Within GGA-PBE, rhombohedral ZnAl (R-3m) (remark: without LO-TO splitting) is found to have a top optical phonon of 242 cm⁻¹.

Within rigid-ion Morse (force field), trigonal ordered Sn0.75Si0.25O2 (P3m1) (remark: without LO-TO splitting) is found to have a top optical phonon of 1004 cm⁻¹.

4H-ZnS (+1.5% shear strain between [11-20] and [1-100]) was studied in GGA-PBEsol (remark: without LO-TO splitting), where its top optical phonon equals 338 cm⁻¹. In the lab, unstrained ZnS (F-43m) shows a highest zone-centre phonon of 277 cm⁻¹ (Raman scattering at room temperature).

rhombohedral ScInO3 (R3c) was studied in LDA (remark: without LO-TO splitting), where its top optical phonon equals 645 cm⁻¹.

Within GGA-PBEsol, trigonal GaB2N2P (P3m1) (remark: without LO-TO splitting) is found to have a top optical phonon of 993 cm⁻¹.

Within PET-OMAD-S (machine-learned potential), trigonal GeSn4C (P3m1) (remark: without LO-TO splitting) is found to have a top optical phonon of 568 cm⁻¹.

Within PET-OMat-S (machine-learned potential), orthorhombic Pd4Co2Si3 (Amm2) (remark: without LO-TO splitting) is found to have a top optical phonon of 370 cm⁻¹.

Within AM05, Zn6SSe5 (P3m1) (remark: without LO-TO splitting) is found to have a top optical phonon of 339 cm⁻¹.

Within r²SCAN, ferroelectric orthorhombic ZrO2 (remark: without LO-TO splitting) is found to have a top optical phonon of 724 cm⁻¹. In experiments on ZrO2 (monoclinic, P21/c), the highest zone-centre phonon is 757 cm⁻¹ (highest Raman-active mode, Raman spectroscopy).

Within PBE+D3(BJ), zinc-blende InP (F-43m) (remark: without LO-TO splitting) is found to have a top optical phonon of 302 cm⁻¹. When InP (F-43m) is measured, the highest zone-centre phonon is 306.9 cm⁻¹ (zinc blende (B3), confocal micro-Raman).

Within GGA-PBE, rhombohedral BaSrNI (R3m) (remark: without LO-TO splitting) is found to have a top optical phonon of 337 cm⁻¹.

Within r²SCAN, zinc-blende AlP (remark: without LO-TO splitting) is found to have a top optical phonon of 440 cm⁻¹. In the lab, it shows a zone-centre TO phonon of 54.5 meV (zincblende).

Within optB88-vdW, rhombohedral ordered Ca0.5Sr0.5F2 (R-3m) (remark: without LO-TO splitting) is found to have a top optical phonon of 339 cm⁻¹.

Within GGA-PBEsol, rhombohedral ordered Sc0.5In0.5N (R-3m) (-1.5% uniaxial strain along [0001]) (remark: without LO-TO splitting) is found to have a top optical phonon of 586 cm⁻¹.

Within PET-OMat-S (machine-learned potential), orthorhombic RuFe (Cmmm) (remark: without LO-TO splitting) is found to have a top optical phonon of 258 cm⁻¹.

tetragonal In2PN (P-4m2) was studied in WC (remark: without LO-TO splitting), where its top optical phonon equals 426 cm⁻¹.

Within PBEsol+U, rhombohedral ordered Mg0.5Zn0.5O (R-3m) (remark: without LO-TO splitting) is found to have a top optical phonon of 537 cm⁻¹.

tetragonal NaLaPb2O6 (P4/mmm) was studied in GGA-PBEsol (remark: without LO-TO splitting), where its top optical phonon equals 617 cm⁻¹.

hcp Pd (P63/mmc) (+6.75% shear strain between [1-100] and [0001]) was studied in GFN1-xTB (tight binding) (remark: without LO-TO splitting), where its top optical phonon equals 185 cm⁻¹.

Within GGA-PBE, TiSnO4 (Cmmm) (remark: without LO-TO splitting) is found to have a top optical phonon of 740 cm⁻¹.

Within GGA-PBEsol, alpha-CsPbI3 (at 1 GPa) (remark: without LO-TO splitting) is found to have a top optical phonon of 97 cm⁻¹.

hexagonal MoSeS (P-6m2) was studied in GFN1-xTB (tight binding) (remark: doubtful: it relaxed to a cell whose proportions differ from the given one's by over 8%; without LO-TO splitting), where its top optical phonon equals 396 cm⁻¹. Measurements on MoSeS (Janus 2H-type monolayer, P3m1) find a highest zone-centre phonon of 441 cm⁻¹ (monolayer, 298 K, Raman).

tetragonal PbAl2SnO6 (P4/mmm) was studied in MACE-MPA-0 (machine-learned potential) (remark: without LO-TO splitting), where its top optical phonon equals 679 cm⁻¹.

Within GGA-PBEsol, rhombohedral Sc2InGaSe6 (R3) (remark: without LO-TO splitting) is found to have a top optical phonon of 249 cm⁻¹.